1T-IrTe2 was studied in optB88-vdW, where its density of states N(E) averaged over approximately EF ± 0.2 eV equals 0.583 states/eV per atom and its mean Fermi velocity ⟨vF⟩ equals 5.942 10⁵ m/s.
A sheet of HfTe2 was studied in PBE (remark: doubtful), where its density of states N(E) averaged over approximately EF ± 0.2 eV equals 0.294 states/eV per atom.
NbWSSe3 (P3m1) was studied in GFN1-xTB (tight binding) (remark: doubtful: it relaxed to a cell whose proportions differ from the given one's by over 8%), where its density of states N(E) averaged over approximately EF ± 0.2 eV equals 0.801 states/eV per atom.
PtNiSi2 (Pmc21) (uniaxial [010] strain of -1.2%) was studied in PBE, where its density of states N(E) averaged over approximately EF ± 0.2 eV equals 0.244 states/eV per atom, its E_strain equals 0.902 meV/atom and its uniaxial tensile stress (negative in compression) equals -2.034 GPa.
Within PBEsol, FeCo3Si4 (R3) is found to have a density of states N(E) averaged over approximately EF ± 0.2 eV of 0.634 states/eV per atom, a spin polarisation in the vicinity of the Fermi level of -44.43 % and a maximum local spin moment of 0.370 Bohr magnetons.
NbZn2 (Fd-3m) was studied in PBEsol (remark: doubtful), where its density of states N(E) averaged over approximately EF ± 0.2 eV equals 0.354 states/eV per atom.
Within AM05, body-centered cubic Na is found to have a density of states N(E) averaged over approximately EF ± 0.2 eV of 0.434 states/eV per atom, a mean Fermi velocity ⟨vF⟩ of 11.34 10⁵ m/s, an arithmetic mean of the Voigt and Reuss shear moduli of 4.51 GPa, a modulus of elasticity (Hill average) of 11.70 GPa, an elastic modulus C11 of 12.69 GPa and an elastic modulus C12 of 8.00 GPa. Experiment gives it a shear modulus of 2.53 GPa (bcc, 298 K), a Young's modulus of 6.8 GPa (bcc, 298 K), a C11 of 7.6 GPa (single crystal) and a C12 of 6.47 GPa (bcc, single crystal, 299 K, adiabatic).
Within LDA, GaSiGe2 (P2) is found to have a density of states N(E) averaged over approximately EF ± 0.2 eV of 0.358 states/eV per atom and a mean Fermi velocity ⟨vF⟩ of 10.58 10⁵ m/s.
Within BLYP, ZrVN2 (R-3m) (pressure: 6 GPa) is found to have a density of states N(E) averaged over approximately EF ± 0.2 eV of 0.546 states/eV per atom and a mean Fermi velocity ⟨vF⟩ of 3.938 10⁵ m/s.
Co3Ti2Si4 (P-3m1) (fixed Co3V2Si4 cell) was studied in PBEsol, where its density of states N(E) averaged over approximately EF ± 0.2 eV equals 0.684 states/eV per atom.
Ni (Fm-3m) was studied in PBEsol, where its density of states N(E) averaged over approximately EF ± 0.2 eV equals 1.642 states/eV per atom, its mean Fermi velocity ⟨vF⟩ equals 2.913 10⁵ m/s, its spin polarisation in the vicinity of the Fermi level equals -79.47 %, its arithmetic mean of the Voigt and Reuss shear moduli equals 109.0 GPa, its modulus of elasticity (Hill average) equals 281.6 GPa and its elastic modulus C11 equals 315.2 GPa. In the lab, Ni (Fm-3m) shows a shear modulus of 76 GPa (electroformed), a Young's modulus of 207 GPa and a C11 of 261.4 GPa (single crystal, 4 K, 10 MHz pulse-echo).
Within rev-vdW-DF2, TiSSe (P3m1) is found to have a density of states N(E) averaged over approximately EF ± 0.2 eV of 0.224 states/eV per atom and a mean Fermi velocity ⟨vF⟩ of 3.461 10⁵ m/s.
TaN (P63/mmc) was studied in LDA, where its density of states N(E) averaged over approximately EF ± 0.2 eV equals 0.167 states/eV per atom.
WC-type WN (under uniaxial strain of +3.6% in the [1-100] direction, other dimensions fixed) was studied in PBEsol, where its density of states N(E) averaged over approximately EF ± 0.2 eV equals 0.526 states/eV per atom, its mean Fermi velocity ⟨vF⟩ equals 6.874 10⁵ m/s and its uniaxial tensile stress (negative in compression) equals 21.84 GPa.
Within LDA, Mo3Ag (P2/m) (uniaxial [100] strain of -1.5%) is found to have a density of states N(E) averaged over approximately EF ± 0.2 eV of 0.723 states/eV per atom, an E_strain of 1.520 meV/atom and a uniaxial tensile stress (negative in compression) of -2.230 GPa.
Within PW91, MoAg (R-3m) is found to have a density of states N(E) averaged over approximately EF ± 0.2 eV of 0.780 states/eV per atom and a structural energy difference relative to the Cmmm form of 7.25 meV/atom.
Within PBEsol, Cr3Fe3Sn2 (P-6m2) is found to have a density of states N(E) averaged over approximately EF ± 0.2 eV of 0.768 states/eV per atom, a spin polarisation in the vicinity of the Fermi level of 14.61 % and a maximum local spin moment of 2.072 Bohr magnetons.
Within PBEsol+SOC, Zr4WC5 (R-3m) is found to have a density of states N(E) averaged over approximately EF ± 0.2 eV of 0.246 states/eV per atom.
Within PBEsol, Pd6Ge2Si (P-6) (-1.2% (0001) biaxial strain) is found to have a density of states N(E) averaged over approximately EF ± 0.2 eV of 0.206 states/eV per atom, an E_strain of 1.540 meV/atom and an average in-plane stress (tensile positive) of -1.297 GPa.
Within PBE, a sheet of TaWTe4 (-1.5% biaxial strain in its plane) is found to have a density of states N(E) averaged over approximately EF ± 0.2 eV of 0.654 states/eV per atom, an E_strain of 4.637 meV/atom and a mean in-plane 2D stress (positive = tensile) of -1.352 N/m.
Within PBE, Fe2Pt3AuNi2 (Pmm2) is found to have a density of states N(E) averaged over approximately EF ± 0.2 eV of 0.895 states/eV per atom, a spin polarisation in the vicinity of the Fermi level of -59.38 % and a maximum local spin moment of 3.155 Bohr magnetons.
Within PBEsol, ZrHf2C2Si (P3m1) (-2.4% (0001) biaxial strain) is found to have a density of states N(E) averaged over approximately EF ± 0.2 eV of 0.266 states/eV per atom, an E_strain of 19.90 meV/atom and an average in-plane stress (tensile positive) of -9.312 GPa.
Within PBEsol, YAsTeSe (R3m) is found to have a density of states N(E) averaged over approximately EF ± 0.2 eV of 0.371 states/eV per atom and a mean Fermi velocity ⟨vF⟩ of 3.892 10⁵ m/s.
Within r2SCAN, Nb2V2GeSi (P4mm) is found to have a density of states N(E) averaged over approximately EF ± 0.2 eV of 0.497 states/eV per atom.
ZrTa3Si4 (Pmm2) (pressure: 8 GPa) was studied in LDA, where its density of states N(E) averaged over approximately EF ± 0.2 eV equals 0.419 states/eV per atom.
A free-standing 2D crystal of PdTaNbS6 (+6% uniaxial strain along the shortest lattice vector) was studied in PBE, where its density of states N(E) averaged over approximately EF ± 0.2 eV equals 0.086 states/eV per atom, its E_strain equals 34.30 meV/atom and its uniaxial stress as force per unit width (positive for tension) equals 5.399 N/m.
cubic TaC was studied in PBEsol, where its density of states N(E) averaged over approximately EF ± 0.2 eV equals 0.314 states/eV per atom and its mean Fermi velocity ⟨vF⟩ equals 9.614 10⁵ m/s.
TiMoTe4 (P-6m2) was studied in r2SCAN, where its density of states N(E) averaged over approximately EF ± 0.2 eV equals 0.224 states/eV per atom.
nickeline (NiAs) ((0001) plane strained biaxially by -2.4%, remaining dimensions unchanged) was studied in PBE, where its density of states N(E) averaged over approximately EF ± 0.2 eV equals 0.524 states/eV per atom, its E_strain equals 17.17 meV/atom and its average in-plane stress (tensile positive) equals -8.419 GPa.
Zr4MoC5 (R-3m) (uniaxial [0001] strain of +0.8%) was studied in r2SCAN, where its density of states N(E) averaged over approximately EF ± 0.2 eV equals 0.215 states/eV per atom, its E_strain equals 0.952 meV/atom and its uniaxial tensile stress (negative in compression) equals 3.260 GPa.
hcp Sc (P63/mmc) was studied in LDA, where its density of states N(E) averaged over approximately EF ± 0.2 eV equals 1.952 states/eV per atom.
Within PBE, InGaPSb (Pm) (-1.5% (001) biaxial strain) is found to have a density of states N(E) averaged over approximately EF ± 0.2 eV of 0.065 states/eV per atom, an E_strain of 4.121 meV/atom and an average in-plane stress (tensile positive) of -1.562 GPa.